First-principles data

At the r2SCAN level, ZnYAl4 (P-3m1) shows a volume of 18.7 Å³ per atom.
According to r2SCAN, YTlSTe (R3m, No. 160) has a volume of 30.9 Å³ per atom.
At the HSE06 level, NbCu2 (I4/mmm, No. 139) (on the lattice of NbPt2) shows a theoretical band gap of 0.00 eV.
At the r2SCAN+rVV10 level, Ti4GaN2S (P-6m2, No. 187) shows an energy of formation of -1.60 eV per atom.
At the BEEF-vdW level, BaCO3 (Imm2, No. 44) shows a volume of 16.8 Å³ per atom. Experiment gives BaCO3 (Pnma) a volume of 15.23 Å³/atom (298 K, diffraction).
At the AM05 level, Ta2CB (P-6m2) shows a volume of 13.4 Å³ per atom.
According to r2SCAN+rVV10, ordered TiS0.75Se0.75Te0.5 (P3m1, No. 156) has a volume of 22.7 Å³ per atom.
At the PET-OMAD-S (machine-learned potential) level, ScAuSe2 (R3m, No. 160) (remark: without LO-TO splitting) shows a top optical phonon of 281 cm⁻¹.
At the r2SCAN level, Ruddlesden-Popper Ba2SnO4 (I4/mmm) (-0.5% uniaxial strain along [001]) shows a volume of 16.4 Å³ per atom. In experiments on unstrained Ba2SnO4 (I4/mmm), the volume is 16.17 Å³/atom (diffraction).
At the HISS level, SrPtAs2 (P2/m, No. 10) (remark: without LO-TO splitting) shows a top optical phonon of 243 cm⁻¹.
According to PET-OMat-S (machine-learned potential), GaAl2N2Sb (I-4m2) has an elastic constant C11 of 51.64 GPa, an elastic constant C12 of 169.9 GPa, an elastic constant C13 of 61.53 GPa, an elastic constant C33 of 86.07 GPa and an elastic constant C44 of -0.66 GPa.
According to r2SCAN, scheelite CaWO4 has a lowest optical phonon at the zone centre (negative if imaginary) of 84.66 cm⁻¹.
According to r2SCAN, Mg2Hg4STe5 (P3m1) has a volume of 33.2 Å³ per atom.
At the HSE06 level, antifluorite Mg2Si (at 1.5 GPa) shows a volume of 20.6 Å³ per atom. Measurements on Mg2Si (Fm-3m) at ambient pressure find a volume of 21.34 Å³/atom (diffraction).
According to r2SCAN, Hf4GaSnN2 (P-6m2) has an energy of formation of -1.15 eV per atom.
According to HSE06, TiPt4Al3 (I4/mmm, No. 139) has a volume of 14.7 Å³ per atom.